{"formula": "VMoSi3Ge", "sg": "Cm", "xc": "PBEsol+DMFT", "largest lasting moment of a d shell in the paramagnet [μB]": 0.221, "largest instantaneous moment of a d shell [μB]": 1.838, "mass enhancement of the quasiparticles": 1.189}
{"formula": "Ti2SnS5Se", "sg": "P3m1", "case": "lattice parameters set to Hf2SnS5Se values", "xc": "rVV10", "remark": "doubtful: the gap is so narrow that the bands may be crossed or inverted", "calculated band gap [eV]": 0.10}
{"formula": "Si5Ge", "sg": "P3m1", "xc": "HSE06", "formation energy [eV/atom]": 0.01}
{"formula": "Mo3SSe4Te", "sg": "Cm", "case": "-2.4% (100) biaxial strain", "xc": "HSE06+D3(BJ)", "calculated band gap [eV]": 1.31}
{"formula": "MoRu4Co", "sg": "R3", "xc": "r²SCAN", "lowest optical phonon at the zone centre (negative if imaginary) [cm⁻¹]": 146.7}
{"formula": "tellurium dioxide", "sg": "Aea2", "xc": "HSE06+D3(BJ)", "volume [Å³/atom]": 13.8, "measured": "TeO2 (P41212): volume = 14.70 Å³/atom (diffraction)"}
{"formula": "cadmium cyanamide", "sg": "I-42d", "case": "+1.5% (100) biaxial strain", "xc": "r²SCAN", "lowest optical phonon at the zone centre (negative if imaginary) [cm⁻¹]": 26.84}
{"formula": "Na4ZnAs2", "sg": "R-3m", "xc": "LDA", "remark": "doubtful: it includes the strain energy of another functional's geometry", "formation energy [eV/atom]": -0.38}
{"formula": "BTe", "sg": "Fmm2", "xc": "SevenNet-0+D3(BJ) (machine-learned potential)", "remark": "doubtful: it relaxed to a cell whose proportions differ from the given one's by over 8%; without LO-TO splitting", "highest zone-center phonon frequency [cm-1]": 938}
{"formula": "MgHfZrAg", "sg": "P4mm", "xc": "r²SCAN+SOC", "volume [Å³/atom]": 21.0}
{"formula": "LaMnSbO6", "sg": "P312", "xc": "MS0", "calculated band gap [eV]": 2.70}
{"formula": "LiSnAs", "sg": "R-3m", "xc": "r²SCAN", "lowest optical phonon at the zone centre (negative if imaginary) [cm⁻¹]": 57.81}